Simulation summary

[DD-RSH-CAM] Sr3Lu2Ag2O5Se2 (space group I4/mmm), on the lattice of Sr3Sc2Ag2O5Se2: computed smallest direct gap = 3.017 eV
[PBEsol] orthorhombic K1 O6 Sc1 Ti2 (space group Imm2), with the lattice vectors of KScHf2O6: computed smallest direct gap = 2.129 eV
[HSE06] orthorhombic Al3 As1 P2 (space group Pmm2): computed smallest direct gap = 2.141 eV
[PBEsol] rhombohedral Al1 As2 Ga4 P3 (space group R3m), under biaxial strain of -1.5% in the (10-10) plane: computed smallest direct gap = 1.098 eV
[revM11] 1T-tin diselenide, +4.5% uniaxial deformation along [11-20]: computed smallest direct gap = 5.512 eV [expt.: unstrained SnSe2 (CdI2 type (C6), P-3m1): smallest direct gap = 1.62 eV (direct transition, optical absorption)]
[HSEsol] ceria (CeO2) (space group Fm-3m), -1.6% biaxial strain in the (001) plane: computed smallest direct gap = 3.801 eV [expt.: unstrained CeO2 (cubic fluorite, Fm-3m): smallest direct gap = 3.27 eV (powder, UV-vis absorption)]
[evGW0@PBEsol] HfS2 (space group R-3m), +1% uniaxial strain along [0001]: computed smallest direct gap = 3.307 eV
[HSE06] CsGaS2 (space group C2): computed smallest direct gap = 4.173 eV
[HSE06] trigonal H6 Mg2 Sr1 (space group P-31m), -2.25% biaxial (11-20) strain at constant perpendicular cell length: computed smallest direct gap = 3.966 eV, energy difference ΔE with respect to the unstrained lattice = 3.872 meV per atom, direction-averaged in-plane stress σip (positive for tension) = -2.207 GPa
[r2SCAN0] 2H-molybdenum ditelluride (space group P63/mmc), -1.5% strain along the [1-100] axis, no transverse cell relaxation: computed smallest direct gap = 2.253 eV [expt.: MoTe2 (P63/mmc): smallest direct gap = 1.06 eV (roughly, as the A exciton's energy, at an unstated temperature, by spectroscopic ellipsometry, on exfoliated multilayer flakes)]
[HSE06] ZnTl2SiP4 (space group I-42m): computed smallest direct gap = 1.246 eV
[HSE06] rhombohedral Al2 Ga3 P2 Sb3 (space group R3m), under biaxial strain of +0.5% in the (0001) plane: computed smallest direct gap = 0.851 eV, energy difference ΔE with respect to the unstrained lattice = 0.587 meV per atom, direction-averaged in-plane stress σip (positive for tension) = 0.736 GPa